{"formula": "CdI2-type hafnium diselenide", "case": "Cl_Se center, site fraction 1/18", "xc": "DFT-LDA", "calculated widest gap near the Fermi level [eV]": 0.475, "calculated gap between filled and empty levels [eV]": 0.000, "experiment": "undoped HfSe2 (P-3m1): band gap = 1.13 eV"}
{"formula": "AlGaN2", "sg": "Cm", "case": "V_Ga⁰ center, (11-20)-oriented, in-plane biaxial strain of -1%, supercell size 32 atoms", "xc": "AM05", "calculated widest gap near the Fermi level [eV]": 2.592, "calculated gap between filled and empty levels [eV]": 0.211}
{"formula": "W2Se3Te", "sg": "P-3m1", "xc": "DFT (PBE)", "calculated widest gap near the Fermi level [eV]": 0.798, "calculated gap between filled and empty levels [eV]": 0.798}
{"formula": "Cs2AgInCl6 double perovskite", "sg": "Fm-3m", "xc": "DFT (PBEsol)", "calculated widest gap near the Fermi level [eV]": 0.787, "calculated gap between filled and empty levels [eV]": 0.787}
{"formula": "HSi", "sg": "P-3m1", "case": "Sb_Si center, site fraction 1/18", "xc": "rev-vdW-DF2", "calculated widest gap near the Fermi level [eV]": 1.499, "calculated gap between filled and empty levels [eV]": 0.000}
{"formula": "Ga3InO6", "sg": "Cm", "case": "N_O center (site 1 of 6), x_N = 5.56%", "xc": "DFT (PBEsol)", "calculated widest gap near the Fermi level [eV]": 0.898, "calculated gap between filled and empty levels [eV]": 0.898, "experiment": "(In0.25Ga0.75)2O3 (alloy): band gap = 4.55 eV (PLD film)"}
{"formula": "AlGaMgSe4", "sg": "I-4", "case": "Ga_Al⁰ center, calculated in a cell of 35 atoms", "xc": "DFT (PBEsol)", "calculated widest gap near the Fermi level [eV]": 2.144, "calculated gap between filled and empty levels [eV]": 2.144}
{"formula": "AlN2Sc", "sg": "P4/mmm", "case": "Hf_Sc center, +2% (001) epitaxial strain, dopant fraction 1/8", "xc": "DFT (PBE)", "calculated widest gap near the Fermi level [eV]": 0.774, "calculated gap between filled and empty levels [eV]": 0.000}
{"formula": "cuprous oxide", "sg": "P42/nnm", "case": "(001) biaxial strain, ε∥ = +0.8%", "xc": "HSE06 hybrid DFT", "calculated widest gap near the Fermi level [eV]": 2.025, "calculated gap between filled and empty levels [eV]": 2.025, "experiment": "unstrained Cu2O (Pn-3m): band gap = 2.2 eV (0 K)"}
{"formula": "Hf2N2S", "sg": "P63/mmc", "case": "Si substituting for N, 1 in 12", "xc": "DFT (PBE)", "calculated widest gap near the Fermi level [eV]": 0.205, "calculated gap between filled and empty levels [eV]": 0.000}
{"formula": "In4YGaAl6N12", "sg": "P1", "case": "neutral Ga-on-In antisite (site 1 of 4), 24-atom cell", "xc": "DFT (PBE)", "calculated widest gap near the Fermi level [eV]": 1.766, "calculated gap between filled and empty levels [eV]": 1.766}
{"formula": "AlN5Sc4", "sg": "C2/m", "case": "V_N⁰ center (next to 2 Al and 4 Sc), calculated in a cell of 30 atoms", "xc": "DFT (PBE)", "calculated widest gap near the Fermi level [eV]": 0.526, "calculated gap between filled and empty levels [eV]": 0.000}
{"formula": "cubic lithium bismuthide", "sg": "Fm-3m", "xc": "HSE06@PBE", "calculated widest gap near the Fermi level [eV]": 0.814, "calculated gap between filled and empty levels [eV]": 0.814, "experiment": "band gap = 0.7 eV (thermal gap)"}
{"formula": "epsilon-GaTe", "sg": "P-6m2", "case": "P substituting for Te (site 1 of 2), 1 in 16", "xc": "r2SCAN+D3(BJ)", "remark": "doubtful: the moment doesn't fit the electron count, so bands are partly filled on this k-mesh", "calculated widest gap near the Fermi level [eV]": 0.292, "calculated gap between filled and empty levels [eV]": 0.000, "experiment": "undoped GaTe (C2/m): band gap = 1.69 eV (298 K)"}
{"formula": "Ga3AlO6", "sg": "Cm", "case": "neutral O vacancy (site 5 of 6), 30-atom cell", "xc": "HSE06@PBE", "calculated widest gap near the Fermi level [eV]": 3.596, "calculated gap between filled and empty levels [eV]": 3.596, "experiment": "Al0.5Ga1.5O3 (alloy, monoclinic beta, C2/m): band gap = 5.15 eV (film, XPS energy loss onset)"}
{"formula": "PbF2", "sg": "R-3m", "case": "under -3% of biaxial strain in the (111) plane", "xc": "HSE06@PBE", "calculated widest gap near the Fermi level [eV]": 5.602, "calculated gap between filled and empty levels [eV]": 5.602, "experiment": "unstrained PbF2 (phase not stated): band gap = 5.8 eV (300 K)"}
{"formula": "BeMgO2", "sg": "P3m1", "xc": "HSE06@PBE", "calculated widest gap near the Fermi level [eV]": 6.136, "calculated gap between filled and empty levels [eV]": 6.136}
{"formula": "BiSScSeTe", "case": "Te_S⁰ center (next to 2 Bi and 4 Sc) in a sheet, calculated in a cell of 20 atoms", "xc": "DFT (PBE)", "calculated widest gap near the Fermi level [eV]": 0.682, "calculated gap between filled and empty levels [eV]": 0.682}
{"formula": "rhombohedral cesium germanium bromide", "sg": "R3m", "xc": "BLYP", "calculated widest gap near the Fermi level [eV]": 0.776, "calculated gap between filled and empty levels [eV]": 0.776}
{"formula": "Hf2O8SnZr", "sg": "Pmmm", "case": "V_Hf⁰ center (site 2 of 2), calculated in a cell of 24 atoms", "xc": "HSE03", "remark": "doubtful", "calculated widest gap near the Fermi level [eV]": 0.991}
{"formula": "Ge3O8Si", "sg": "Pmmm", "case": "Sb_Ge center (site 3 of 3), site fraction 1/12", "xc": "r2SCAN+rVV10", "calculated widest gap near the Fermi level [eV]": 2.467, "calculated gap between filled and empty levels [eV]": 0.000}
{"formula": "BaTiO3", "sg": "Pm", "case": "neutral Li interstitial, 30-atom cell", "xc": "DFT-LDA", "calculated widest gap near the Fermi level [eV]": 2.020, "calculated gap between filled and empty levels [eV]": 0.000, "experiment": "BaTiO3 (P4mm): band gap = 3.3 eV (n-type)"}
{"formula": "CdPtF6", "sg": "R-3", "case": "neutral F vacancy, 32-atom cell", "xc": "HSE06 hybrid DFT", "calculated widest gap near the Fermi level [eV]": 3.163, "calculated gap between filled and empty levels [eV]": 3.163, "net spin moment of the cell [μB]": 1, "largest spin moment on one atom [μB]": 0.476}
{"formula": "Pb4CdSe5", "sg": "I4/mmm", "case": "Al substituting for Pb (site 1 of 2), 12.5% Al", "xc": "RPBE", "calculated widest gap near the Fermi level [eV]": 0.380, "calculated gap between filled and empty levels [eV]": 0.000}
{"formula": "wurtzite-stannite copper cadmium germanium sulfide", "case": "P_S center (site 2 of 3), site fraction 1/16", "xc": "DFT (PBE)", "calculated widest gap near the Fermi level [eV]": 0.342, "calculated gap between filled and empty levels [eV]": 0.000, "experiment": "undoped Cu2CdGeS4 (wurtz-stannite, Pmn21): band gap = 2.0 eV (300 K, average or recommended value)"}
{"formula": "tin carbide", "sg": "P63mc", "xc": "HSEsol", "calculated widest gap near the Fermi level [eV]": 1.698, "calculated gap between filled and empty levels [eV]": 1.698}
{"formula": "GeSi14Sn", "sg": "P-42m", "xc": "PBE0@PBE", "calculated widest gap near the Fermi level [eV]": 1.442, "calculated gap between filled and empty levels [eV]": 1.442}
{"formula": "Al5Ga3Te4Se4", "case": "sheet", "xc": "HSE06@PBE", "calculated widest gap near the Fermi level [eV]": 1.913, "calculated gap between filled and empty levels [eV]": 1.913}
{"formula": "As4Ga3In", "sg": "Amm2", "case": "V_As⁰ center (next to 2 Ga and 2 In), calculated in a cell of 32 atoms", "xc": "r2SCAN meta-GGA", "calculated widest gap near the Fermi level [eV]": 0.231, "calculated gap between filled and empty levels [eV]": 0.000, "experiment": "In0.25Ga0.75As (alloy, F-43m): band gap = 1.18 eV (film, strained on GaAs, optical measurement)"}
{"formula": "lanthanum aluminate", "sg": "I4/mcm", "xc": "WC", "calculated widest gap near the Fermi level [eV]": 3.446, "calculated gap between filled and empty levels [eV]": 3.446, "experiment": "LaAlO3 (amorphous): band gap = 5.6 eV"}
{"formula": "Ga6NP5", "sg": "Cm", "case": "Sn_Ga center (site 2 of 4), site fraction 1/18", "xc": "r2SCAN+rVV10", "calculated widest gap near the Fermi level [eV]": 0.222, "calculated gap between filled and empty levels [eV]": 0.000}
{"formula": "C2SiZr", "sg": "P3m1", "xc": "r2SCAN meta-GGA", "calculated widest gap near the Fermi level [eV]": 1.077, "calculated gap between filled and empty levels [eV]": 1.077}